compound & space group & case & method & remark & result & measured \\
\hline
B3 aluminum antimonide & - & -1.5% strain applied along the [001] axis & PET-OMat-S (machine-learned potential) & - & average volume per atom 30 Å^3/atom & unstrained AlSb (F-43m): volume = 28.86 Å³/atom (diffraction) \\
half-Heusler HfPtGe & F-43m & - & GGA-PBEsol & - & formation energy from the elements -1.0 eV/atom & - \\
Al$_{2}$PSb & P$\bar{4}$m2, tetragonal & -2% strain applied along the [100] axis & GGA-PBEsol & - & unit-cell edge length c 5.870 Å; density ρ 3.545 g/cm3; mean nearest-neighbour (NN) spacing 2.458 Å; d$_{min}$(Sb–first shell) 2.600 Å; largest Sb–ligand distance in the first coordination shell 2.610 Å; average transverse strain 0.512 % & - \\
KNaTe & P4/nmm & - & DFT-LDA & - & K$_{0}$ 21 GPa & - \\
NSbSr$_{3}$ & Pm$\bar{3}$m, cubic & in the unit cell of Ca$_{3}$NSb & PBE+D3(BJ) & - & calculated E$_{gap}$ 0.0 eV & - \\
rock-salt scandium arsenide & Fm$\bar{3}$m, cubic & - & GGA-PBE & - & near-Fermi-level density of states (DOS, window half-width ≈ 0.2 eV) 0.136 states/eV per atom; intraband plasma frequency ω$_{p}$ (isotropic average) 2.913 eV; ρ$_{0λ}$ averaged over transport directions 41.42 10⁻¹⁶ Ω m² & - \\
Mo$_{2}$NbTi & Cmmm, orthorhombic & - & DFT-LDA & - & near-Fermi-level density of states (DOS, window half-width ≈ 0.2 eV) 1.034 states/eV per atom; ⟨v$_{F}$⟩ 4.181 10⁵ m/s & - \\
fluorite-type lanthanum dihydride & - & under 2.5 GPa pressure & PET-OMat-S (machine-learned potential) & - & average volume per atom 14 Å^3/atom & LaH2 (Fm-3m) at ambient pressure: volume = 15.00 Å³/atom (diffraction) \\
AsBaBiMg$_{2}$ & C2/m, monoclinic & - & DFT-LDA & - & average volume per atom 29 Å^3/atom & - \\
potassium bismuth sulfide (KBiS$_{2}$) & R$\bar{3}$m, rhombohedral & - & DFT-LDA & - & average volume per atom 26 Å^3/atom & volume = 27.18 Å³/atom (293 K, diffraction) \\
ZrTe & P-6m2 & - & GGA-PBEsol & doubtful & near-Fermi-level density of states (DOS, window half-width ≈ 0.2 eV) 0.146 states/eV per atom & - \\
antifluorite sodium selenide & - & (111) biaxial strain, ε = -0.5% & PBE0@PBE & - & calculated lowest direct band-gap energy E$_{dir}$ 3.661 eV & - \\
AuCuSn$_{2}$ & P$\bar{3}$m1, trigonal & - & SevenNet-0 (machine-learned potential) & - & lowest optical phonon frequency at Γ (imaginary shown as negative) 56.93 cm-1 & - \\
BN & F-43m & - & GW (G0W0@PBE) & - & calculated E$_{gap}$ 6.0 eV & band gap = 6.1 eV (cubic) \\
LiAsO3 & R-3c & - & GGA-PBE & - & calculated E$_{gap}$ 2.5 eV & - \\
AuSb2 & Pa-3 & at 4 GPa & GGA-PBE & - & near-Fermi-level density of states (DOS, window half-width ≈ 0.4 eV) 0.407 states/eV per atom & - \\